DFT results

trigonal Ga2Al4P3Sb3 in #156, in the unit cell of Ga2Al4P3As3 | r2SCAN | average nearest-neighbour interatomic distance: 2.366 Å | average Sb-site bond length (4 nearest neighbors): 2.498 Å
BeGeAs2 in I-42d | r2SCAN0 | calculated E_gap: 2.12 eV
tetragonal BaHfN2 in #129 | PET-MAD-S 1.6 (machine-learned potential) | mean atomic volume: 17.9 A^3/atom
trigonal Ta3TiC2 in #164 | MACE-MPA-0 (machine-learned potential) | elastic-constant Debye temperature TD: 400.5 K
zinc-blende AlSb | HSEsol | calculated direct band gap: 2.126 eV; vs experiment: smallest direct gap 2.3 eV (zincblende, 295 K, critical point E0, electroreflectance)
Be2MgHgSe4 in I-4 | r2SCAN | density: 5.319 g/cm³ | average nearest-neighbour interatomic distance: 2.341 Å | lattice parameter a: 5.696 Å | c: 10.75 Å | average Mg-site bond length (4 nearest neighbors): 2.572 Å
tetragonal Au2In3Sn in #115 | PBEsol | mean atomic volume: 23.7 A^3/atom
V3ZrS5Te3 in P3m1 | r2SCAN+D3(BJ) | enthalpy of formation: -0.97 eV/atom
orthorhombic PdTe2 in #58 | r2SCAN | electron-phonon coupling constant λ: 0.629 | 300 K electron mean free path: 4.668 nm; vs experiment: PdTe2 (P-3m1): electron–phonon coupling constant 0.59 (polycrystal, by McMillan's formula, McMillan formula with mu* = 0.13)
monoclinic In3AlAsSb3 in #6 | LDA | enthalpy of formation: -0.11 eV/atom
15R-ZnS, [1-100] axis strained uniaxially by -1.5% | LDA | strain energy Es: 1.270 meV atom⁻¹ | applied uniaxial stress (σ > 0 for tension): -1.416 GPa
monoclinic BiSbSTe2 in #10 | HSE06+D3(BJ) | calculated E_gap: 0.58 eV
AgHg2ScSe4 in I-42m, on the lattice of AgHg2AlSe4 | LDA (remark: without LO-TO splitting) | maximum zone-center phonon frequency (no LO-TO splitting): 304 1/cm
monoclinic Hf2N2O in #12 | SevenNet-l3i5 (machine-learned potential) (remark: without LO-TO splitting) | maximum zone-center phonon frequency (no LO-TO splitting): 633 1/cm
B2 RuAl in #221, sheared by +4.5% between the [001] and [110] axes | PBEsol (remark: without LO-TO splitting) | maximum zone-center phonon frequency (no LO-TO splitting): 356 1/cm
orthorhombic TaB2 in #59 | HSE06 | DOS within ~0.2 eV of EF: 0.335 states/eV per atom | Hill shear modulus: 166.4 GPa | polycrystalline Young's modulus (Hill): 412.6 GPa | Poisson's ratio (Voigt–Reuss–Hill average): 0.240 | longitudinal wave velocity of the polycrystalline aggregate: 6.718 km s⁻¹ | shear sound speed (polycrystalline): 3.930 km s⁻¹; vs experiment: TaB2 (P6/mmm): shear modulus 228 GPa (powder), Young's modulus 550 GPa